* Sc<sub>2</sub>PtPd (space group Fm-3m, #225), neutral antisite palladium on the scandium sublattice, 32-atom cell, chemical potentials of the pure elements: HSE06 (remark: doubtful: it includes the strain energy of another functional's geometry) defect formation energy 0.55 eV
* BeAg2GeS4 (space group I-4, #82), In(Ge) center, 1/4 substitution: HSE06 calculated maximum gap around the Fermi energy 2.480 eV, calculated energy gap between occupied and unoccupied states 0.000 eV
* ScPtSn (space group F-43m, #216), (110) surface plane, 6.7 Å slab: r2SCAN workfunction 4.00 eV
* MgCsBr3 (10-10) (space group P63/mmc), film thickness 19.6 Å: HISS calculated direct band gap 5.903 eV
* CaLaAgTe<sub>3</sub> (space group P2<sub>1</sub>/m, #11): WC m<sub>e</sub>* 0.41 m₀
* HfNi<sub>2</sub>Si<sub>2</sub> (space group P4/nmm, #129), titanium substitutional on hafnium, 1 of 8 replaced: MS-PBEl DOS within ~0.4 eV of E<sub>F</sub> 0.453 states/eV per atom
* 1T-HfTe2 (space group P-3m1), sheet, 2 layers: r2SCAN+D3(BJ) workfunction 4.81 eV
* BaPdSn<sub>3</sub> (space group I4mm, #107): rev-vdW-DF2 DOS within ~0.4 eV of E<sub>F</sub> 0.344 states/eV per atom
* Pb<sub>2</sub>TiNbO<sub>6</sub> (space group P4/mmm, #123), bismuth substitutional on lead, 1 of 8 replaced: LDA DOS within ~0.4 eV of E<sub>F</sub> 0.327 states/eV per atom
* wurtzite BeO (space group P63mc): GW (G₀W₀@PBEsol) calculated maximum gap around the Fermi energy 10.26 eV, calculated energy gap between occupied and unoccupied states 10.26 eV [expt.: band gap = 10.6 eV (wurtzite)]
* Nb2W, (001) film, about 10 Å thick, with Ta for the outermost Nb: r2SCAN calculated E<sub>gap</sub> 0.00 eV
* BaSn<sub>2</sub>Ge<sub>2</sub> (space group I4/mmm, #139): HSE06 (remark: doubtful: it includes the strain energy of another functional's geometry) formation energy per atom -0.23 eV atom⁻¹